Task: estimate the r2SCAN result for Ir3Cd7 (Im-3m, no. 229).
Answer: density 10.76 g/cm³, mean distance to the nearest neighbour 2.759 Å, lattice constant a 9.441 Å and mean distance from the Cd site to its first shell of neighbours 2.850 Å

Q: What does rigid-ion Morse (force field) give for BaMg2Si2O7 (C2/c, no. 15) (+2% uniaxial strain along [100])?
A: The volume is 13.5 Å³/atom.
In the lab, unstrained BaMg2Si2O7 (C2/c) shows a volume of 13.19 Å³/atom (diffraction).

Q: What does MGGAC give for CrCoPt2 (P4/mmm, no. 123) (+1.5% biaxial strain in the (001) plane)?
A: The net magnetic moment is 1.32 μB/atom.

Q: What does r2SCAN+D3(BJ) give for PdGeSe4 (P2/m) (+3% biaxial strain in the (100) plane, other dimensions held)?
A: The density of states within about 0.2 eV of the Fermi level is 0.138 states/eV per atom, the energy relative to the unstrained cell is 20.10 meV/atom and the mean in-plane stress, positive in tension is 4.551 GPa.

Task: estimate the SevenNet-l3i5 (machine-learned potential) result for VPt2Al4 (R-3m, no. 166) (+1% uniaxial strain along [1-100]) (remark: not the ground state).
Answer: energy relative to the unstrained cell 0.569 meV/atom and uniaxial stress, positive in tension 1.169 GPa

Task: estimate the HISS result for TiNbNi2Cu (Ama2, no. 40).
Answer: density of states within about 0.4 eV of the Fermi level 0.560 states/eV per atom

Q: What does r2SCAN give for Mg2Si3 (Pnnm, no. 58) (remark: doubtful)?
A: The density of states within about 0.2 eV of the Fermi level is 0.432 states/eV per atom.

Task: estimate the r2SCAN+SOC result for Ba4In (I4/m, no. 87).
Answer: calculated band gap 0.00 eV

Task: estimate the PBEsol result for MoPdNi2Ge2 (P4mm, no. 99) (+3.6% shear strain between [110] and [001]).
Answer: density of states within about 0.2 eV of the Fermi level 0.851 states/eV per atom, energy relative to the unstrained cell 3.086 meV/atom and shear stress 2.063 GPa

Task: estimate the r2SCAN result for Au3AsSe4 (P-43m, no. 215).
Answer: density 7.937 g/cm³, mean distance to the nearest neighbour 2.534 Å, lattice constant a 5.900 Å and mean distance from the Au site to its 4 nearest neighbours 2.569 Å

Task: estimate the MS-B86bl result for TiPdGe (P-62m, no. 189).
Answer: density of states within about 0.2 eV of the Fermi level 0.492 states/eV per atom

Q: What does LDA give for Nb2O5 (P-1) (at 4 GPa)?
A: The hole mass (harmonic mean over directions) is 2.056 m_e.

Task: estimate the rVV10 result for Mo4S7Te (P3m1, no. 156).
Answer: formation energy -0.84 eV/atom

Task: estimate the MACE-MPA-0 (machine-learned potential) result for IrCo2CuGa4 (R-3m, no. 166).
Answer: lowest optical phonon at the zone centre (negative if imaginary) 49.83 cm⁻¹

Task: estimate the r2SCAN result for AgCuS (Cmcm) (-3% biaxial strain in the (001) plane).
Answer: energy relative to the unstrained cell 18.31 meV/atom and mean in-plane stress, positive in tension -5.583 GPa

Q: What does HSE06 give for Pb2Zn2SSe3 (R3m, no. 160)?
A: The calculated band gap is 1.08 eV.